Calculated properties

Calculations on BiNbO4 (No. 36) (+2% uniaxial strain along [010], other dimensions held) with HSE06 hybrid DFT yield a calculated minimum direct band gap of 3.925 eV. Experiment gives unstrained BiNbO4 (P-1) a band gap of 3.36 eV (powder, diffuse reflectance).

Calculations on MgInCl5 (No. 71) with MS0 yield an absorption edge at α = 10 μm⁻¹ of 3.617 eV, a reflectivity at 589 nm of 9.068 %, an optical constant n at 589 nm of 1.862, a k (589 nm) of 0.000, an optical constant n at 193 nm of 2.002 and a k (193 nm) of 0.894.

Calculations on V3Co4Si (Pmmm) with MACE-MPA-0 (machine-learned potential) (remark: doubtful: it relaxed to a cell whose proportions differ from the given one's by over 8%) yield a formation energy from the elements of -0.2 eV/atom.

Calculations on ZnSc2O (No. 166) with BLYP yield a cell volume per atom of 16 Å³ per atom.

Calculations on Ca2MgAg4Ga3 (No. 115) with PET-OMat-S (machine-learned potential) (remark: doubtful: it relaxed to a cell whose proportions differ from the given one's by over 8%) yield an elastic constant C11 of 52.21 GPa, an elastic constant C12 of 52.67 GPa, an elastic constant C13 of 49.70 GPa, an elastic constant C33 of 81.25 GPa and an elastic constant C44 of 18.19 GPa.

With r2SCAN meta-GGA, we obtain for AuGa (No. 62) a cell volume per atom of 18 Å³ per atom. Measurements on it find a volume of 17.14 Å³/atom (diffraction).

Calculations on InGe (F-43m) with rSCAN yield an electronic density of states near the Fermi level (within about 0.2 eV) of 0.659 states/eV per atom and an average Fermi velocity of 7.160 10⁵ m/s.

With PBE0, we obtain for ordered Sn0.5Si0.5O2 (No. 47) a calculated minimum direct band gap of 4.319 eV.